Computed values

Formula	Symmetry	System	experimental value	Method	Remark	Result
A15 Mo3Pt	-	-	volume = 15.50 Å³/atom (diffraction)	EAM (force field)	-	mean atomic volume 16 A^3/atom
LuO3Y	R32	+2% (11-20) biaxial strain	-	GGA-PBE	-	elastic strain energy 7.342 meV/atom; avg. in-plane stress (+ = tension) 4.191 GPa
Cd4EuZn	P-62m	-	-	PBE+U	-	a-axis length 10.67 Å; c-axis length 4.415 Å
sodium selenite	P321	+2.25% (0001) biaxial strain, out-of-plane dimension fixed	-	DFT-LDA	-	orientationally averaged effective hole mass (harmonic average) 7.259 mₑ
Al2GaInSe3Te	-	isolated sheet	-	PBE0@PBE	doubtful	electron affinity χ 3.3 eV
Cd2SeTe	R3m	-	-	bond-order (force field)	-	energy difference ΔE with respect to the P-4m2 phase 8.98 meV/atom
N6Nb5Ta	P-62m	-0.8% (0001) biaxial strain	-	revPBE	-	N(E) within ~0.4 eV of E_F 0.196 states/eV per atom; elastic strain energy 2.917 meV/atom; avg. in-plane stress (+ = tension) -5.747 GPa
SeTeW	P6_3mc	-	-	rev-vdW-DF2	-	E_form -0.3 eV/atom